| Compound | Space group | Case | Functional | Remark | Result | measured |
|---|---|---|---|---|---|---|
| C<sub>16</sub>H<sub>8</sub>N<sub>2</sub> | P-1 | - | rVV10 | doubtful: the cell isn't fully relaxed | computed E<sub>g</sub>^dir 1.440 eV | - |
| Rb2PbSn2Se4 | C2/m | - | PBEsol | doubtful | CBM effective mass 0.50 m_0 | - |
| Pt<sub>3</sub>Ag<sub>5</sub> | Cmmm | - | r²SCAN | - | longest Pt–neighbour distance in the first coordination sphere 2.897 Å | - |
| AlB<sub>4</sub>N<sub>5</sub> | I-4 | - | TPSS | - | mean atomic volume 6.8 Å^3/atom | - |
| AgSnZnMnSe4 | C2 | spins 120° spiral | HISS | - | largest local spin magnetic moment μ<sub>spin</sub> 4.309 Bohr magnetons | - |
| Ta3Ni4 | I4/mmm | - | PBEsol | - | mean atomic volume 13.5 Å^3/atom | - |
| Sr<sub>2</sub>TaNbO<sub>7</sub> | Amm2 | - | r²SCAN | - | unit-cell edge length a 5.712 Å; b-axis length 3.966 Å; unit-cell edge length c 27.29 Å; volumetric mass density 6.027 g/cc; average nearest-neighbor distance ⟨d<sub>NN</sub>⟩ 2.045 Å | - |
| gamma-Ni<sub>2</sub>SiO<sub>4</sub> | - | - | r²SCAN | - | largest local spin magnetic moment μ<sub>spin</sub> 1.664 Bohr magnetons | Ni2SiO4 (Pnma): ordered moment = 2.03 μB (for Ni, 2 K, neutron powder diffraction) |
| ordered Zn<sub>2.5</sub>Cd<sub>0.5</sub>BPO<sub>7</sub> | P1 | - | GLLB-SC | - | directional harmonic mean hole mass ⟨1/m<sub>h</sub>*⟩⁻¹ 2.127 m_0 | - |
| Pb<sub>2</sub>Bi<sub>2</sub>S<sub>5</sub> | P-3m1 | - | rev-vdW-DF2 | - | electronic DOS in a window of about ±0.4 eV centered on the Fermi energy 0.449 states/eV per atom | - |
| K2CaMn2Te4 | Cm | - | r²SCAN | doubtful | directional harmonic mean hole mass ⟨1/m<sub>h</sub>*⟩⁻¹ 0.722 m_0 | - |
| Ga2Al2NAs3 | Cm | - | HSE12s | - | mean atomic volume 19.0 Å^3/atom | - |